Calculated properties

We ran DFT-HSE06 on Ti2HfSr4O10 (space group Cmce, No. 64) and found that its calculated minimum direct energy gap is 3.48 eV, its calculated E_g (with SOC) is 3.40 eV, its mass per unit volume is 5.87 g/cm^3 and its energy above the lowest-energy combination of other phases is 13 meV/atom. We ran DFT-HSE06 on LiCa2ICl3F (space group P-1) and found that its calculated minimum direct energy gap is 6.09 eV. When ThCeO4 (space group P4/mmm, No. 123) is calculated with DFT-PBEsol, the calculated minimum direct energy gap is 1.82 eV. We ran DFT-HSE06 on Hf2ON2 (space group P1, No. 1) and found that its calculated minimum direct energy gap is 3.27 eV. When Zr2O3Te (space group P4/nmm, No. 129) is calculated with DFT-HSE06, the calculated minimum direct energy gap is 1.81 eV. We ran DFT-HSE06 on ZnYAsO (space group P4/nmm, No. 129) and found that its calculated minimum direct energy gap is 1.81 eV, its calculated E_g (with SOC) is 1.71 eV, its mass per unit volume is 5.89 g/cm^3 and its energy above the lowest-energy combination of other phases is -16 meV/atom. In the lab, it shows a band gap of 1.9 eV (optical). When aluminum antimonate (AlSbO4) (space group P2_12_12, No. 18) is calculated with DFT-HSE06, the calculated minimum direct energy gap is 4.03 eV. When VRuO2F6 (space group P1, No. 1) is calculated with DFT-HSE06, the calculated minimum direct energy gap is 2.48 eV and the calculated E_g (with SOC) is 2.38 eV. When tetragonal silver(I,III) oxide is calculated with DFT-HSE06, the calculated minimum direct energy gap is 1.13 eV. When LaBaH2OF (space group P4/nmm, No. 129) is calculated with DFT-HSE06, the calculated minimum direct energy gap is 3.81 eV and the calculated E_g (with SOC) is 3.45 eV. When Ba3SrGe2 (space group Pmc21) is calculated with DFT-r2SCAN, the calculated minimum direct energy gap is 0.17 eV. We ran DFT-HSE06 on cuprous aluminate (CuAlO2) (space group I-4m2, No. 119) and found that its calculated minimum direct energy gap is 4.45 eV.